Computed values

## B$_2$O$_3$ (boric oxide) (P3$_2$)
HSE06 hybrid DFT results
calculated smallest valence-to-conduction band separation at the same k-point: 8.43 eV

## CsAuF$_2$ (P4/mmm)
HSE06 hybrid DFT results
calculated smallest valence-to-conduction band separation at the same k-point: 5.06 eV

## Na$_2$SrHgAs$_2$ (Pmc2$_1$)
HSE06 hybrid DFT results
calculated smallest valence-to-conduction band separation at the same k-point: 0.20 eV

## K$_3$CuMo$_2$O$_8$ (C2)
HSE06 hybrid DFT results
calculated smallest valence-to-conduction band separation at the same k-point: 3.50 eV

## chalcopyrite MgSiP2 (I-42d)
HSE06 hybrid DFT results
calculated smallest valence-to-conduction band separation at the same k-point: 2.00 eV
lab value: band gap = 2.03 eV (chalcopyrite, 298 K, pseudodirect, E perpendicular to c, photoconductivity)

## TaOCl$_3$ (P4$_2$/mnm)
r2SCAN meta-GGA results
calculated smallest valence-to-conduction band separation at the same k-point: 3.57 eV

## Tl2CuIn3Se6 (R3m)
HSE06 hybrid DFT results
calculated smallest valence-to-conduction band separation at the same k-point: 1.08 eV

## LiH3As2O7 (C2/m)
HSE06 hybrid DFT results
calculated smallest valence-to-conduction band separation at the same k-point: 5.85 eV

## AgZnNb$_3$O$_9$ (Cc)
HSE06 hybrid DFT results
calculated smallest valence-to-conduction band separation at the same k-point: 2.80 eV

## cubic spinel indium zinc sulfide
HSE06 hybrid DFT results
calculated smallest valence-to-conduction band separation at the same k-point: 2.56 eV
lab value: ZnIn2S4 (P63mc): band gap = 2.46 eV (powder, diffuse reflectance)

## Sr(HF$_2$)$_2$ (P4/mmm)
HSE06 hybrid DFT results
calculated smallest valence-to-conduction band separation at the same k-point: 9.57 eV

## Na2(N3)(OCN) (R3m)
HSE06 hybrid DFT results
calculated smallest valence-to-conduction band separation at the same k-point: 5.11 eV

## BaAl$_2$S$_4$ (barium aluminum sulfide) (Fddd)
r2SCAN meta-GGA results
calculated smallest valence-to-conduction band separation at the same k-point: 4.08 eV
lab value: BaAl2S4 (cubic, Pa-3): band gap = 4.1 eV

## LiBr$_3$·H$_2$O (Cm)
HSE06 hybrid DFT results
calculated smallest valence-to-conduction band separation at the same k-point: 3.11 eV

## BiBr$_3$ (bismuth(III) bromide) (P6$_3$/m)
HSE06+D3 results
calculated smallest valence-to-conduction band separation at the same k-point: 3.40 eV
ρ: 6.28 g/cm³
lab value: BiBr3 (P21/c): density = 5720 kg/m³ (298 K)

## SrAlGeH (P3m1)
HSE06 hybrid DFT results
calculated smallest valence-to-conduction band separation at the same k-point: 1.79 eV

## YInS2 (R-3m)
DFT (PBE) results
calculated smallest valence-to-conduction band separation at the same k-point: 2.04 eV

## NaRuBr$_3$ (R$\bar{3}$)
HSE06 hybrid DFT results
calculated smallest valence-to-conduction band separation at the same k-point: 2.87 eV

## Rb$_2$ScInO$_4$ (P2/m)
HSE06 hybrid DFT results
calculated smallest valence-to-conduction band separation at the same k-point: 4.52 eV

## WSb$_2$O$_6$ (Pc)
HSE06 hybrid DFT results
calculated smallest valence-to-conduction band separation at the same k-point: 2.88 eV
lab value: WSb2O6 (P-1): band gap = 2.42 eV (nanostructure, UV-vis absorption edge of a suspension)

## Sn$_2$OBr$_2$ (C2/m)
HSE06 hybrid DFT results
calculated smallest valence-to-conduction band separation at the same k-point: 3.11 eV

## RbNaO (P4/nmm)
HSE06 hybrid DFT results
calculated smallest valence-to-conduction band separation at the same k-point: 3.93 eV

## Dion–Jacobson CsBa$_2$Nb$_3$O$_{10}$
HSE06 hybrid DFT results
calculated smallest valence-to-conduction band separation at the same k-point: 3.19 eV

## ZnBr$_3$Cl (C2/c)
r²SCAN+rVV10 results
calculated smallest valence-to-conduction band separation at the same k-point: 1.79 eV